Simulation summary

CrNiGe [Pnma, No. 62]; r²SCAN; volume 13 Å³ per atom
Lu$_{2}$MgTiO$_{6}$ [P2$_{1}$/c, No. 14]; r²SCAN; volume 11 Å³ per atom
Pd$_{3}$ScO$_{4}$ [Pm-3n, No. 223]; r²SCAN; volume 12 Å³ per atom
Na$_{4}$AgBr$_{5}$ [R-3m, No. 166]; optB86b-vdW; volume 26 Å³ per atom
CrB-type YSi [Cmcm]; r²SCAN; volume 22 Å³ per atom
GdCd$_{4}$O(BO$_{3}$)$_{3}$ [Cm, No. 8]; GGA-PBE; volume 12 Å³ per atom [measured: volume 12.04 Å³/atom (293 K, diffraction)]
TaV$_{3}$Re$_{4}$ [Im-3m, No. 229]; r²SCAN; volume 14 Å³ per atom
CsBaBiSnTe5 [Cmc21]; r²SCAN+rVV10; volume 40 Å³ per atom